DFT results

[GW (G₀W₀@PBE)] SbTaO4 [Cmmm]: computed minimum direct band gap = 1.526 eV; vs experimental value: SbTaO4 (Pna21): band gap = 3.7 eV (powder, diffuse reflectance)
[WC] wurtzite indium phosphide [P63mc], biaxial ε∥ = -2%, (11-20) plane: computed minimum direct band gap = 0.700 eV; vs experimental value: InP (P63mc): band gap = 1.42 eV (nanostructure, 300 K, photoluminescence)